- Zr$_{2}$CoPtCu$_{2}$Ga$_{2}$ in #115: MACE-MPA-0 (machine-learned potential) (remark: doubtful: it relaxed to a cell whose proportions differ from the given one's by over 8%; without LO-TO splitting) maximum zone-center phonon frequency (no LO-TO splitting) 215 1/cm
- alpha-cristobalite GeO$_{2}$, uniaxially strained by -2.4% along [110]: HSE06 computed smallest valence-to-conduction band gap at the same k-point 5.332 eV, hole conductivity effective mass (directional harmonic mean) 2.588 m_0; vs measured: unstrained GeO2 (rutile, P42/mnm): band gap 4.68 eV (10 K, optical absorption)
- Ge$_{3}$SeTe$_{2}$ in #59, +2% isotropic strain within the (100) plane: HSE06 unit cell dimension a 4.122 Å, unit cell dimension b 12.67 Å, lattice constant c 6.133 Å, crystallographic density D$_{x}$ 5.725 g/cm^3, mean nearest-neighbour distance 2.695 Å, shortest Ge–neighbor distance in the first coordination shell 2.491 Å
- skippenite (Bi2Se2Te) in R-3m, +4.5% biaxial strain in the (11-20) plane: vdW-DF-cx hole conductivity effective mass (directional harmonic mean) 0.536 m_0
- Cu$_{5}$AuSn$_{2}$ in #38: r²SCAN DOS within ~0.2 eV of E$_{F}$ 0.248 states/eV per atom
- Pt3Se in Cmcm: HSE06 DOS within ~0.2 eV of E$_{F}$ 0.408 states/eV per atom
- Ca2TeF2 in P-3m1, -1.5% biaxial strain in the (11-20) plane: r²SCAN (remark: doubtful) hole conductivity effective mass (directional harmonic mean) 0.619 m_0
- LaRu$_{2}$GeSi in #107: RPA@r2SCAN (remark: doubtful: it includes the strain energy of another functional's geometry) formation enthalpy -0.75 eV/atom
- cubic SrNbSe3 in Pm-3m: HSE06 volume 25.9 Å³ per atom
- ScHfN in P-6m2: PET-MAD-S 1.6 (machine-learned potential) volume 15.3 Å³ per atom
- RhPt$_{5}$Ni$_{4}$ in #123: HISS computed electronic band gap 0.00 eV
- InB$_{5}$P$_{3}$Sb$_{3}$ in #156: RPA@r2SCAN formation enthalpy 0.04 eV/atom
- Y$_{3}$Sc$_{3}$Ta$_{2}$O$_{14}$ in #5: HSE06 computed electronic band gap 5.07 eV
- Ca$_{2}$PdCuP$_{2}$ in #187, +1% isotropic strain within the (0001) plane: r²SCAN volume 19.5 Å³ per atom
- distorted-rutile NbO$_{2}$ in #88, under +1.2% shear between [001] and [110]: r²SCAN (remark: without LO-TO splitting) maximum zone-center phonon frequency (no LO-TO splitting) 777 1/cm
- TiFe2In in P4/mmm: r²SCAN (remark: doubtful: it relaxed to a cell whose proportions differ from the given one's by over 8%) net spin moment 0.90 μ_B/atom
- Rb$_{2}$MgF$_{2}$I$_{2}$ in #139: PBEsol+D3(BJ) electron effective mass 0.36 m_0
- Ga4AlBN6 in R3: PBEsol K$_{0}$ 209 GPa
- Zr$_{2}$WTi$_{2}$C$_{5}$ in #160, R3m-ordered, unlike-pair fraction 25%: r²SCAN crystallographic density D$_{x}$ 7.678 g/cm^3, mean nearest-neighbour distance 2.219 Å
- MgZn$_{2}$Te$_{3}$ in #8: r²SCAN energy per atom referenced to the Cc atomic arrangement 4.182 meV/atom
- tetragonal AgInS$_{2}$, uniaxially strained by -0.5% along [110]: PBEsol (remark: doubtful: the gap is so narrow that the bands may be inverted) hole conductivity effective mass (directional harmonic mean) 0.144 m_0
- SrPtGe$_{3}$ in #107, -3% isotropic strain within the (001) plane: rev-vdW-DF2 volume 20.9 Å³ per atom
- Ta$_{4}$IrZn$_{3}$ in #47: HISS DOS within ~0.2 eV of E$_{F}$ 0.326 states/eV per atom, shear modulus (VRH average) 86.14 GPa, aggregate Young's modulus Y (VRH) 226.0 GPa, Poisson's ratio ν$_{H}$ in the Hill approximation 0.312, longitudinal wave velocity of the polycrystalline aggregate 4.636 km s⁻¹, shear sound speed (polycrystalline) 2.425 km s⁻¹
- PbB$_{2}$Se$_{4}$ in #97: WC (remark: doubtful) hole conductivity effective mass (directional harmonic mean) 0.411 m_0
- Al$_{2}$InGaSe$_{2}$S$_{2}$ in #1: LDA (remark: doubtful: it includes the strain energy of another functional's geometry) total energy with respect to the Cm configuration with 0% unlike-atom pairs -3.637 meV/atom
- CaRhAs in #198, 6 GPa: SCAN DOS within ~0.4 eV of E$_{F}$ 0.295 states/eV per atom
- CrB-type ScSi in #63, 2 GPa: HSE06 DOS within ~0.2 eV of E$_{F}$ 0.374 states/eV per atom, ⟨v$_{F}$⟩ 6.199 10⁵ m/s
- PtCdIn in #129: PBEsol min. optical phonon freq. at Γ (imag. as negative) 69.32 1/cm
- Y3Ni4Pb4 in Immm, on the lattice of Y3Ni4Ge4: HSE06 computed electronic band gap 0.00 eV
- In2Al4AsPSb4 in Cm: PBEsol volume 28.3 Å³ per atom
- HfTa$_{2}$S$_{2}$Se$_{4}$ in #156, +3% isotropic strain within the (0001) plane: TASK DOS within ~0.2 eV of E$_{F}$ 0.560 states/eV per atom
- CoNi$_{12}$Cu$_{3}$ in #123: PBEsol+SOC DOS within ~0.4 eV of E$_{F}$ 1.407 states/eV per atom, largest on-site spin moment 1.731 μ_B, largest single-atom μ$_{orb}$ (magnitude) 0.078 μ_B